When Ta2Mo3 (Fmmm) is calculated with MACE-MPA-0 (machine-learned potential), the atomic volume is 17 Å3/atom.

When AlB2N3 (Cmc21) (+1% biaxial strain in the (001) plane) is calculated with PBEsol, the atomic volume is 7 Å3/atom.

When Hg5ZnSe2Te4 (P3m1) is calculated with PBEsol+U, the atomic volume is 31 Å3/atom.

We ran HISS on ordered Y3MgAl0.5In1.5 (I4mm) and found that its atomic volume is 26 Å3/atom.

We ran SevenNet-l3i5 (machine-learned potential) on CsRb2InBr3Cl (Pm) and found that its atomic volume is 42 Å3/atom.

We ran PET-OMat-S (machine-learned potential) on Y2Cu2In (Immm) and found that its atomic volume is 21 Å3/atom.

When InAl3N3P (Amm2) is calculated with PBEsol, the atomic volume is 14 Å3/atom.

When TaRh2Al (P4/mmm) is calculated with PBEsol, the atomic volume is 14 Å3/atom.

When V3ZnCu (I4mm) is calculated with MS-B86bl, the atomic volume is 13 Å3/atom.

We ran PET-MAD-S 1.6 (machine-learned potential) on ordered SnS0.6Se0.4 (R-3m) and found that its atomic volume is 26 Å3/atom.

When Pd3Pt3Ag2 (P2/m) is calculated with PET-OMAD-S (machine-learned potential), the atomic volume is 15 Å3/atom.

When Sr4BrCl7 (Pm) is calculated with r2SCAN, the atomic volume is 31 Å3/atom.

We ran PBEsol on La2PdIrGa4 (Amm2) and found that its atomic volume is 20 Å3/atom.

We ran HSE06 on WRu2In (P4/mmm) and found that its atomic volume is 16 Å3/atom.

When palmierite-type Sr3V2O8 (-3% biaxial strain in the (10-10) plane) is calculated with r2SCAN, the atomic volume is 14 Å3/atom. In the lab, unstrained Sr3V2O8 (R-3m) shows a volume of 14.10 Å³/atom (diffraction).

We ran rigid-ion Morse (force field) on Zn2Sn3O8 (C2/m) and found that its atomic volume is 12 Å3/atom.